When Na2S2Zn (P-4m2) is calculated with hybrid DFT (HSE06), the calculated least direct gap is 2.92 eV.
We ran hybrid DFT (HSE06) on Rb2CuSbCl6 (Fm-3m) and found that its calculated least direct gap is 2.83 eV.
We ran DFT (r2SCAN) on Li3SbS4 (lithium tetrathioantimonate) (P-421c) and found that its calculated least direct gap is 1.94 eV.
When Fe4H3O8 (P1) is calculated with r2SCAN+rVV10, the calculated least direct gap is 0.63 eV.
When Cs2IrF6 (caesium hexafluoroiridate(IV)) (P-3m1) is calculated with hybrid DFT (HSE06), the calculated least direct gap is 2.23 eV.
When I6YZr (P2/m) is calculated with hybrid DFT (HSE06), the calculated least direct gap is 1.10 eV.
As measured, V2O3 (C2/c) has a band gap of 0.6 eV (at an unstated temperature). As measured, V2O3 (corundum, R-3c) has a density of 5.0216 g/cm³ (298 K, X-ray diffraction). We ran r2SCANh on V2O3 (vanadium trioxide) (Ibca) and found that its calculated least direct gap is 1.43 eV and its density is 4.84 g/cm³.
When MnPd3O4 (Cmmm) is calculated with hybrid DFT (HSE06), the calculated least direct gap is 1.61 eV and the density is 7.22 g/cm³.
When B4C3 (P63/m) is calculated with DFT (r2SCAN), the calculated least direct gap is 2.64 eV.
When S2TlY (R-3m) is calculated with HSEsol, the calculated least direct gap is 3.12 eV, the density is 5.87 g/cm³ and the energy above competing phases is -26 meV/atom.
When Na2ZrBr6 (P21/c) is calculated with hybrid DFT (HSE06), the calculated least direct gap is 3.91 eV.
We ran DFT (PBE) on orthorhombic perovskite barium plumbate and found that its calculated least direct gap is 0.28 eV.
When Ba6I10Pt (P-1) is calculated with hybrid DFT (HSE06), the calculated least direct gap is 2.96 eV.
We ran hybrid DFT (HSE06) on CaCu2N2Sr (P-4m2) and found that its calculated least direct gap is 1.01 eV.
Experimentally, ZnAl2Se4 (I-4) has a band gap of 3.68 eV (single crystal, 10 K, direct, from A exciton series limit, E||c, excitonic reflection spectra). We ran hybrid DFT (HSE06) on ZnAl2Se4 (zinc aluminum selenide) (I-4) and found that its calculated least direct gap is 3.30 eV.
Experiment gives MnFe2O4 (jacobsite, Fd-3m) a density of 4.95 g/cm³. We ran hybrid DFT (HSE06) on MnFe2O4 (Mn ferrite) (Cmcm) and found that its calculated least direct gap is 2.30 eV, its density is 5.47 g/cm³ and its energy above competing phases is 99 meV/atom.
We ran hybrid DFT (HSE06) on Cs2Cu2Se4Ti (P42/mcm) and found that its calculated least direct gap is 2.69 eV.
We ran hybrid DFT (HSE06) on BiO8Sb3 (C2) and found that its calculated least direct gap is 4.00 eV.
When CsK2S4Ta (Cmc21) is calculated with hybrid DFT (HSE06), the calculated least direct gap is 3.63 eV.
We ran r2SCAN+rVV10 on BrO4Yb3 (Cmcm) and found that its calculated least direct gap is 0.54 eV.
We ran hybrid DFT (HSE06) on CsLu3O5 (Pmmm) and found that its calculated least direct gap is 5.49 eV.
We ran hybrid DFT (HSE06) on AuCN (aurous cyanide) (P6mm) and found that its calculated least direct gap is 2.34 eV.
We ran hybrid DFT (HSE06) on BaMg2P2 (P-3m1) and found that its calculated least direct gap is 2.50 eV, its density is 3.29 g/cm³ and its energy above competing phases is -117 meV/atom.
When Ag3As2K3 (R-3m) is calculated with HSEsol, the calculated least direct gap is 1.67 eV, the density is 4.51 g/cm³ and the energy above competing phases is -50 meV/atom.